Calculated properties

When Li5NbO5 (C2/m) is calculated with DFT-PBEsol, the volume per atom is 9.6 A^3/atom.
When TiMoAlN (P-6m2) is calculated with hybrid DFT (HSE06), the density of states N(E) averaged over approximately EF ± 0.2 eV is 0.389 states/eV per atom.
When CaAu2AlS4 (I-42m) is calculated with DFT-PBEsol, the calculated band gap is 0.00 eV.
When Na2LaScSeS3 (Pm) is calculated with DFT (r2SCAN), the low-frequency dielectric constant is 17.2.
When rock-salt indium(III) arsenide (Fm-3m) is calculated with SCAN+rVV10, the density of states N(E) averaged over approximately EF ± 0.4 eV is 0.468 states/eV per atom.
We ran DFT (r2SCAN) on Hf3Nb5Ru4 (I4/mmm) (-2% uniaxial strain along [001]) (remark: without LO-TO splitting) and found that its top zone-centre optical mode is 234 cm^-1.
We ran DFT-PBEsol on rock-salt magnesium sulphide and found that its volume per atom is 17.4 A^3/atom. Measurements on it find a volume of 17.61 Å³/atom (diffraction).
When Fe4Sn3 (I4/mmm) is calculated with BLYP, the magnetic moment is 1.34 μB/atom.
When Si3C (R-3m) is calculated with DFT (LDA), the formation energy is 0.30 eV per atom.
When LaOs2Al2B (P4/mmm) is calculated with PET-OMat-S (machine-learned potential) (remark: without LO-TO splitting), the top zone-centre optical mode is 608 cm^-1.
When HgZn3Se2Te2 (P3m1) (-1.5% uniaxial strain along [11-20]) is calculated with N12 (remark: without LO-TO splitting), the top zone-centre optical mode is 218 cm^-1.
We ran DFT-PBEsol on Sc3RuGa2Al3 (P-62m) and found that its density of states N(E) averaged over approximately EF ± 0.2 eV is 0.538 states/eV per atom, its Hill shear modulus is 67.84 GPa, its Hill-averaged Young's modulus is 167.7 GPa, its C11 is 180.6 GPa, its C12 is 58.45 GPa and its C13 is 73.90 GPa.
We ran DFT-PBEsol on LiPdP (F-43m) and found that its density of states N(E) averaged over approximately EF ± 0.2 eV is 0.512 states/eV per atom, its average vF is 7.290 10⁵ m/s, its Hill shear modulus is 31.92 GPa, its Hill-averaged Young's modulus is 86.87 GPa, its C11 is 145.8 GPa and its C12 is 83.26 GPa.
When ordered Sc0.5Al0.5N (P3m1) (-0.8% biaxial strain in the (0001) plane) is calculated with TASK, the calculated band gap is 4.01 eV.
We ran Hartree-Fock on ordered SrSe2.5S0.5 (P1) (remark: doubtful: it includes the strain energy of another functional's geometry) and found that its energy relative to the composition-weighted average of SrSe3 and SrS3 in their Pc forms is 10.88 meV/atom.
When Y4Au3Li (P4/mmm) (-2.4% biaxial strain in the (001) plane) is calculated with hybrid DFT (HSE06), the wavenumber of the lowest-lying optical phonon at the Brillouin zone centre (negative if imaginary) is 40.88 cm^-1.